DFT results

Calculations on triclinic NiO5Sc2 (space group P-1, No. 2) with r2SCAN+U yield a ΔHf of -2.69 eV/atom. With DFT (r2SCAN), we obtain for monoclinic CaGdNbO6Ti (space group Cc, No. 9) a ΔHf of -3.26 eV/atom. Calculations on ZnTe (space group R-3) with r2SCAN+rVV10 yield a ΔHf of -0.25 eV/atom. Measurements on ZnTe (cubic, F-43m) find a formation enthalpy of -120 kJ/mol, or -0.622 eV/atom. Calculations on PmP2O6Br (space group P43212) with DFT (r2SCAN) yield a ΔHf of -2.64 eV/atom. With r2SCAN+U+rVV10, we obtain for monoclinic Mn2O7W (space group P2_1/c, No. 14) a ΔHf of -1.94 eV/atom. Calculations on orthorhombic F7GaHf (space group Pca2_1, No. 29) with r2SCAN+rVV10 yield a ΔHf of -3.58 eV/atom. Calculations on hexagonal Fe3Si2Zr (space group P6/mmm, No. 191) with DFT (r2SCAN) yield a ΔHf of -0.48 eV/atom. Calculations on HfZnP (space group P3) with r2SCAN+rVV10 yield a ΔHf of -0.88 eV/atom. With r2SCAN+U+rVV10, we obtain for monoclinic Co5O7Te (space group P2_1, No. 4) a ΔHf of -1.17 eV/atom. With r2SCAN+rVV10, we obtain for BiRh3S6 (space group R-3m) a ΔHf of -0.40 eV/atom. With DFT (r2SCAN), we obtain for AlVO4 (space group C2221) (no spin) a ΔHf of -2.82 eV/atom. Calculations on monoclinic AsFO4V (space group P2/c, No. 13) with r2SCAN+U+rVV10 yield a ΔHf of -1.92 eV/atom. With DFT (r2SCAN), we obtain for tetragonal Sb4Sc3Sr3 (space group P4/m, No. 83) a ΔHf of -1.02 eV/atom. With DFT (r2SCAN), we obtain for triclinic BiCsMoSe5 (space group P1, No. 1) a ΔHf of -0.66 eV/atom. Calculations on monoclinic KO17Si6V3 (space group C2/m, No. 12) with r2SCAN+U+rVV10 yield a ΔHf of -2.87 eV/atom. With hybrid DFT (HSE06), we obtain for trigonal B3Be3MgO18P3Ti (space group P31c, No. 159) a ΔHf of -2.59 eV/atom. With DFT (r2SCAN), we obtain for hexagonal CaTe (space group P6_3/mmc, No. 194) a ΔHf of -1.91 eV/atom. As measured, CaTe (Fm-3m) has a formation enthalpy of -63 kcal/mol. Calculations on monoclinic Au2HfPtSr (space group P2_1/m, No. 11) with DFT (r2SCAN) yield a ΔHf of -0.91 eV/atom. With DFT (r2SCAN), we obtain for monoclinic La4Li6O24SrV8 (space group P2, No. 3) a ΔHf of -2.86 eV/atom. With DFT (r2SCAN), we obtain for tetragonal MgMnTa2 (space group P4/nmm, No. 129) a ΔHf of -0.02 eV/atom. With r2SCAN+U, we obtain for triclinic Mo2O13V4 (space group P1, No. 1) a ΔHf of -2.18 eV/atom. Calculations on CoScVS4 (space group C2/m) with r2SCAN+rVV10 yield a ΔHf of -1.34 eV/atom. With DFT (r2SCAN), we obtain for rhombohedral Ba3Ca4Gd3Lu3NiTe12 (space group R3, No. 146) a ΔHf of -1.64 eV/atom. Calculations on orthorhombic Co2La2S5 (space group Pnma, No. 62) with r2SCAN+rVV10 yield a ΔHf of -1.57 eV/atom. With HSE06+D3, we obtain for rhombohedral Bi4Te5 (space group R3m, No. 160) a ΔHf of -0.23 eV/atom. Measurements on Bi4Te5 (P-3m1) find a formation enthalpy of -0.1718 eV/atom (powder, 298 K, EMF of concentration cells). With DFT (r2SCAN), we obtain for Cu2HfO4 (space group P21/c) a ΔHf of -2.01 eV/atom. Calculations on orthorhombic AlCa3Sb4Sc (space group Pnma, No. 62) with DFT (r2SCAN) yield a ΔHf of -1.01 eV/atom. Calculations on VCu2Bi (space group I4/mmm) with r2SCAN+rVV10 yield a ΔHf of 0.12 eV/atom. With r2SCAN+rVV10, we obtain for tetragonal NO4RuW (space group P-42_1m, No. 113) a ΔHf of -1.60 eV/atom. Calculations on monoclinic Al2FeGe (space group P2_1/c, No. 14) with DFT (r2SCAN) yield a ΔHf of -0.06 eV/atom. With r2SCAN+U+rVV10, we obtain for monoclinic Cl8Mo2Ni (space group C2/m, No. 12) a ΔHf of -1.13 eV/atom. Calculations on monoclinic Al2S6TaZn (space group P2/c, No. 13) with r2SCAN+rVV10 yield a ΔHf of -1.18 eV/atom.